Within SCAN+rVV10, ordered ZrMo₁.₅W₀.₅O₈ in P1, #1 (+1% biaxial strain in the (001) plane, other dimensions held) is found to have a calculated electronic band gap of 3.33 eV.
BaCaAg2Te2F2 in P4mm was studied in r2SCAN meta-GGA, where its calculated electronic band gap equals 1.82 eV.
hexagonal niobium diboride (+1.2% biaxial strain in the (10-10) plane) was studied in DFT (PBEsol), where its calculated electronic band gap equals 0.00 eV. Measurements on unstrained NbB2 (P6/mmm) find a band gap of 0 eV (a metal, no gap).
Within DFT-LDA, Ba3Nb2SnO9 in P-3m1 is found to have a calculated electronic band gap of 0.00 eV.
Within r2SCAN meta-GGA, 1T-SnSe2 in P-3m1 is found to have a calculated electronic band gap of 0.91 eV. Measurements on it find a band gap of 1.0 eV.
Within PBEsol+DMFT, V₃Se₂Te₄ in P3m1, #156 (on the lattice of Mo3Se2Te4) is found to have a calculated electronic band gap of 0.00 eV.
Ti₇Mn₂ in C2/m, #12 (+1.6% biaxial strain in the (001) plane) was studied in vdW-DF-C09, where its calculated electronic band gap equals 0.00 eV.
ordered Ge₀.₄Si₀.₆ in Imma, #74 (-1% biaxial strain in the (010) plane) was studied in HSE06 hybrid DFT, where its calculated electronic band gap equals 0.85 eV.